First-principles data

Formula	Symmetry	System	Functional	Remark	Result	lab value
SiF4 on clean monoclinic HfO2(-111)	-	coverage 0.76 × 10¹⁴ cm⁻², molecular state	r²SCAN+rVV10	at best metastable, as a reacted form is lower in r2SCAN+rVV10	deformation energy of the surface 1.34 eV; deformation energy of the adsorbate 3.81 eV; interaction energy of the deformed adsorbate and surface -7.22 eV; nonlocal dispersion term of the adsorption energy -0.36 eV; zero-point energy change on adsorption 0.03 eV; highest harmonic wavenumber of the adsorbate 1000 cm-1	-
Zn_Sn in free-standing monolayer 1T-SnS2	-	-	hybrid DFT (HSE06)	the same atoms are lower as another defect; one charge is never the lowest in HSE06 (negative U); an unsure charge correction; such values missed their lab check	transition level above valence band (+2/+1) 0.82 eV; transition level below conduction band (+2/+1) 1.71 eV; transition level relative to the vacuum level (+2/+1) -6.62 eV	-
amorphous Al2O3 film surface with an areal OH density of 7.2/nm²	-	tricarbonyl(trimethylenemethane)ruthenium adsorbed on a full inhibitor layer of aniline (bound by aniline + OH* → C6H6N* + H2O; 4.5 per nm²), less one molecule per cell,, in-plane cell area 1.11 nm²	rev-vdW-DF2//r²SCAN+rVV10	not checked against measurements; one patch of a glass that a learned potential made; the slab has a lower form	molecular adsorption energy (negative if bound) -0.43 eV	-
H2O2 adsorbate on a clean CoSi2(111) substrate ending in a Si/Co/Si trilayer	-	coverage 0.91 × 10¹⁴ cm⁻², molecular state	r²SCAN+rVV10	not checked against measurements; at best metastable, as a reacted form is lower in r2SCAN+rVV10	adsorption energy (negative if bound) -0.34 eV	-
amorphous mixed oxide of indium, gallium and zinc in the atomic proportions 4:2:3	-	In atom (neighbours O at 2.08, 2.11, 2.12, 2.19 and 2.19 Å; nearest metal Ga at 2.97 Å; 2.96 Å from the defect) at an O vacancy (charge +1; the missing O was bonded to 1 In and 2 Ga; nearest metals Ga at 1.8 Å, In at 1.9 Å, Ga at 2.9 Å, In at 3.0 Å and Zn at 3.3 Å)	LAK on r²SCAN geometries	a learned potential made the glass; this form is never the stable one in HSE06	net s spin on the atom (in its PAW sphere) -0.002 electrons; net p spin on the atom (in its PAW sphere) -0.003 electrons; net d spin on the atom (in its PAW sphere) -0.001 electrons	-
Ruddlesden-Popper Sr4Ti3O10 with 2 Al for Ti and 1 O vacancy in 2 formula units	-	lowest arrangement found, stress-free, space group Amm2	HSE06 on r²SCAN+rVV10 geometries	not checked against measurements	computed band gap 3.01 eV	-
orthorhombic calcium rhodium boride (Ca2Rh5B4)	Fmmm	cell setting with a < b < c	DFT (r2SCAN)	-	lattice constant a 5.470 Å; lattice constant b 9.774 Å; lattice constant c 11.199 Å	a = 5.46, b = 9.727, c = 11.22 Å (diffraction, on the paper's own axes)
gas-phase dissociative ionization e⁻ + WCl5(PMe3) → WCl5⁺ + PMe3 + 2 e⁻	-	-	r²SCAN-D4//ωB97X-D3(BJ)	not checked against measurements	thermochemical threshold energy at 0 K 9.85 eV	-
dissociation of adsorbed RuOF into adsorbed RuO and F on B-precovered Ru(0001) (23.6 B atoms per nm²)	-	slab cell with a surface area of 1.02 nm²	harmonic transition-state theory on rev-vdW-DF2	this method missed its lab check on clean surfaces' barriers; the surface itself rearranges; the layer rearranges into a lower form than its reference; the layer has a lower arrangement that the search missed; the search may have missed a lower arrangement of the layer; only an estimate, as no saddle converged	log10 of the backward rate constant in s⁻¹ (300 °C, per site at unit coverages) 5.4	-
amorphous SiO2 film surface with an areal OH density of 4.1/nm²	-	reaction O-H* + Ru(dmpd)2 → O-Ru(dmpd)* + Hdmpd (Ru(dmpd)2 = bis(2,4-dimethylpentadienyl)ruthenium) at a full inhibitor layer of bis(dimethylamino)dimethylsilane (bound by SiMe2(NMe2)2 + H* → SiC4H12N* + C2H7N; 2.1 per nm²), 10 Pa gas pressure, 1.45 nm² cell	transition-state theory on optB88-vdW//r²SCAN+rVV10	not checked against measurements; from a constrained structure, not a true saddle; one patch of a glass that a learned potential made; the separated products may be too high; the slab has a lower form; with estimated vibrations	log10 of the net rate per site in s⁻¹, ignoring competing reactions (150 °C) -10.7; log10 of the net rate per site in s⁻¹, ignoring competing reactions (250 °C) -8.4; log10 of the net rate per site in s⁻¹, ignoring competing reactions (350 °C) -7.2	-
hexagonal Al5W intermetallic	P6322	W vacancy	DFT (r2SCAN)	-	relaxation volume (216-site supercell) 1.6 Å³	-
the reaction Nb(CH3)3Cl2* + H* → Nb(CH3)2Cl2* + CH4* on Si-terminated NbSi2(10-12)	-	-	RPBE//rev-vdW-DF2	this method puts whole depositions too far uphill; the surface itself rearranges	reaction energy (each species adsorbed separately) -1.60 eV	-
tetragonal tantalum phosphide (TaP)	I41md	isolated 1.16 nm thick (100) slab, 7 monolayers	DFT (r2SCAN)	magnetic here, unlike the bulk, perhaps spuriously	density of states at the Fermi level 0.251 states/(eV atom)	-
gas-phase reaction Y(tBu)3 → YH(tBu)2 + Me2C=CH2	-	-	ωB97M(2)//PBE0-D3(BJ)	not checked against measurements	reaction enthalpy at 298 K 92.7 kJ/mol	-
amorphous mixed oxide of indium, gallium and zinc in the atomic proportions 1:2:1	-	O atom (bonded to 1 In, 2 Ga and 1 Zn at 1.85 to 2.44 Å), non-defective cell, melt-quench realization 1	r²SCAN with semicore states	such values missed their lab check; a learned potential made the glass; the sign means little, as η is near 1	quadrupole coupling C_Q of ¹⁷O -3.30 MHz	-
a (001) superlattice of rutile TiO2 and HfO2	-	2 and 1 cation planes in turn, stress-free, space group P21/c, the ideal rutile cell's axes a ≤ b, single domain at 0 K and fixed strain	DFT-PBEsol	the same calculation in r2SCAN+rVV10 missed its lab check; the rutile cell can't hold a distortion that may lower it; functionals give different space groups; undoped rutile TiO2 comes out much too soft	permittivity between fields of ±1 MV/cm (normal to the layers) 96.4; polarization induced by 1 MV/cm (normal to the layers) 8.45 μC/cm²; energy density stored at 1 MV/cm (normal to the layers) 4.18 J/cm³	-